Al$_{2}$ZnPtSr (#107) | RPA@r2SCAN | formation enthalpy: -0.64 eV per atom
WMo3S8 (P-6m2) | rVV10 | CBM effective mass: 0.68 m₀
CrB-type YGe, strained +1.2% in shear between [010] and [100] | WC | DOS within ~0.2 eV of E$_{F}$: 0.514 states/eV per atom | mean Fermi speed: 4.489 10⁵ m/s
Rb3LuCl6 (R-3) | HSE06 hybrid DFT | V/N: 35.7 Å^3/atom
AlMnF$_{5}$ (#71), +2.4% isotropic strain within the (100) plane | DFT (PBEsol) | net spin moment: 0.71 μB per atom
CuPtMg$_{2}$ (#123) | r2SCAN meta-GGA | V/N: 15.4 Å^3/atom
TaAsS (P21/c) | HSE06 hybrid DFT | V/N: 18.5 Å^3/atom
diamond cubic Sn | HSE06 hybrid DFT | V/N: 35.2 Å^3/atom; vs lab value: volume = 34.19 Å³/atom (diffraction)
tetragonal YSi$_{2}$, +1% isotropic strain within the (001) plane | r2SCAN-L | V/N: 19.2 Å^3/atom; vs lab value: unstrained YSi2 (P6/mmm): volume = 17.53 Å³/atom (diffraction)
Pt$_{8}$Re (#139) | BEEF-vdW (remark: without LO-TO splitting) | highest phonon wavenumber at q = 0 (without LO–TO splitting): 163 cm-1
La3In2Ga (P-3m1) | HSE06 hybrid DFT (remark: without LO-TO splitting) | highest phonon wavenumber at q = 0 (without LO–TO splitting): 147 cm-1
CuGe$_{2}$Sb$_{3}$ (#44) | HSE06 hybrid DFT | V/N: 27.8 Å^3/atom
ThCaCs$_{2}$Se$_{4}$ (#10) | PET-MAD-S 1.6+D3(BJ) (machine-learned potential) | G$_{H}$: 22.83 GPa | E$_{VRH}$: 56.09 GPa | max. Γ phonon freq. (computed cell): 201.9 cm-1 | Poisson's ratio (Hill): 0.229 | longitudinal sound velocity v$_{l}$ (polycrystalline): 3.521 km s⁻¹ | isotropic aggregate V$_{S}$: 2.089 km s⁻¹
Tl$_{2}$Li$_{2}$STe$_{3}$ (#5), under biaxial strain of +1% in the (001) plane, other dimensions fixed | MACE-MPA-0 (machine-learned potential) (remark: without LO-TO splitting) | highest phonon wavenumber at q = 0 (without LO–TO splitting): 327 cm-1
Hf2TiS6 (P-3m1), -1% biaxial strain in the (0001) plane | r2SCAN+D3(BJ) (remark: without LO-TO splitting) | highest phonon wavenumber at q = 0 (without LO–TO splitting): 366 cm-1
Cu$_{4}$InLi (#216) | HSE06 hybrid DFT | V/N: 14.4 Å^3/atom